baddeleyite-type HfO2, external pressure of 2 GPa; DFT-r2SCAN; lattice constant a 5.071 Å; lattice constant b 5.157 Å; lattice constant c 5.238 Å; density 10.34 g/cm³; mean distance to the nearest neighbour 2.063 Å; shortest distance from Hf to its first shell of neighbours 2.032 Å [measured: HfO2 (P21/c): a = 5.117, b = 5.175, c = 5.291 Å (on the paper's own axes); HfO2 (monoclinic, P21/c) at ambient pressure: density 10.3 g/cm³ (powder)]